Simulation summary

rev-vdW-DF2 predicts that Al2Ge (space group P63/mmc) has an energy of formation of 0.16 eV per atom.
MACE-MPA-0 (machine-learned potential) predicts that Hg$_4$S$_2$SeTe (space group No. 121) (on the lattice of Cd4S2SeTe) has a lowest optical phonon at the zone centre (negative if imaginary) of 13.04 cm⁻¹.
HISS gives SrPtP$_2$ (space group No. 10) a calculated band gap of 0.00 eV.
SevenNet-0 (machine-learned potential) predicts that V$_5$Pt (space group No. 65) (on the lattice of V5Ni) (remark: without LO-TO splitting) has a top optical phonon of 267 cm⁻¹.
HSE06@PBE gives CuAu-ordered Ga$_{0.5}$Al$_{0.5}$As (space group No. 115) (at 1 GPa) a calculated smallest direct gap of 1.917 eV.
HSE06 hybrid DFT gives WRh (space group No. 51) a density of states within about 0.2 eV of the Fermi level of 0.592 states/eV per atom and a mean Fermi velocity of 5.957 10⁵ m/s.
DFT (PBEsol) gives Cs$_3$RbAu$_2$P$_2$ (space group No. 6) (remark: doubtful) a static permittivity of 15.2.
HSE06 hybrid DFT gives LuTiSi (space group P4/nmm) a volume of 19.5 Å³ per atom.
r2SCAN+D3(BJ) gives RbTlCuAuI$_4$ (space group No. 5) (-0.5% uniaxial strain along [100]) an energy relative to the unstrained cell of 0.075 meV/atom and a uniaxial stress, positive in tension of -0.134 GPa.
r2SCAN meta-GGA gives SrCa$_2$Al$_2$As$_4$ (space group No. 12) a density of 3.632 g/cm³, a mean distance to the nearest neighbour of 2.607 Å, a lattice constant a of 14.07 Å, a lattice constant b of 4.148 Å, a lattice constant c of 10.64 Å and a β of the conventional cell of 129.9 °.
Experimentally, Ba3MgTa2O9 (P-3m1) has a volume of 13.65 Å³/atom (diffraction). HSE06 hybrid DFT predicts that 1:2 ordered perovskite barium magnesium tantalate has a volume of 13.6 Å³ per atom.
SOGGA gives Hg$_3$ZnSeTe$_3$ (space group No. 8) a volume of 30.9 Å³ per atom.
HSE06 hybrid DFT gives LuGeS (space group P4/nmm) a density of states within about 0.2 eV of the Fermi level of 0.246 states/eV per atom.
r2SCAN meta-GGA gives AgRbK$_2$OI$_2$ (space group No. 107) an energy of formation of -1.26 eV per atom.
HSE06 hybrid DFT gives YBS$_3$ (space group No. 12) (remark: without LO-TO splitting) a top optical phonon of 709 cm⁻¹.
As measured, LaWN3 (R3c) has a band gap of 1.2 eV (powder). HISS gives LaWN$_3$ (lanthanum tungsten nitride) (space group No. 26) a calculated band gap of 1.46 eV.